crystal & symmetry & case & functional & remark & result & experiment \\
\hline
Li2TaNbO6 & R3 & +0.8% biaxial strain in the (0001) plane & PBEsol & - & perpendicular strain ε⊥ along the (0001) normal -0.469 % & - \\
YSc4GaN6 & P4mm & +2% uniaxial strain along [001], other dimensions held & SevenNet-l3i5+D3(BJ) (machine-learned potential) & - & E_strain 3.196 meV atom⁻¹; uniaxial stress σ (positive in tension) 4.089 GPa & - \\
CoNi₃Si₈ & #65 & -1.5% uniaxial strain along [001] & PBE & - & lattice parameter a 7.647 Å; b 10.89 Å; cell parameter along the c axis 3.775 Å; theoretical density 4.858 g/cm3; average nearest-neighbor distance 2.321 Å; min. Si–1NN distance 2.311 Å & - \\
SbP₄TaO₁₀ & #7 & - & MACE-MPA-0 (machine-learned potential) & - & E_form -1.9 eV/atom & - \\
Sn3Se5S & - & sheet & HSE06 & - & theoretical bandgap 1.6 eV & - \\
β-H₂NiO₂ & - & started as C2/m & rev-vdW-DF2 & - & elastic stiffness c44 36.06 GPa; maximum spin magnetic moment on a single atom 1.587 μB; relative energy vs. the P3̄m1 polymorph -0.02 meV atom⁻¹; isotropic Poisson ratio (VRH) 0.239 & ordered moment = 2 μB (beta, brucite type, powder, for Ni, neutron diffraction) \\
Ca₃AsSb & #221 & +2.4% uniaxial strain along [110], other dimensions held & GW (G0W0@PBE) & - & theoretical bandgap 0.8 eV & - \\
In₅AlP₄As₂ & #8 & - & PBEsol & - & lattice parameter a 7.189 Å; b 12.47 Å; cell parameter along the c axis 7.191 Å; theoretical density 4.780 g/cm3; average nearest-neighbor distance 2.484 Å; β (conventional cell) 109.5 deg & - \\
Sn₂F₃I & #63 & +1% uniaxial strain along [100] & PBEsol & - & hole conductivity effective mass (directional harmonic mean) 0.584 m_e; E_strain 0.285 meV atom⁻¹; uniaxial stress σ (positive in tension) 0.645 GPa & - \\
B2 TaRu & Pm-3m & - & PBEsol & doubtful: the cell is unstable against strain in DFT & elastic stiffness c11 140.7 GPa; elastic stiffness c12 341.3 GPa; elastic stiffness c44 90.14 GPa & - \\
SnCSi₂Se₈ & #156 & - & SevenNet-l3i5 (machine-learned potential) & - & E_form 0.2 eV/atom & - \\
LiMgPdSn & #216 & - & MACE-MPA-0 (machine-learned potential) & - & cell volume per atom 17 A^3/atom & volume = 16.54 Å³/atom (diffraction) \\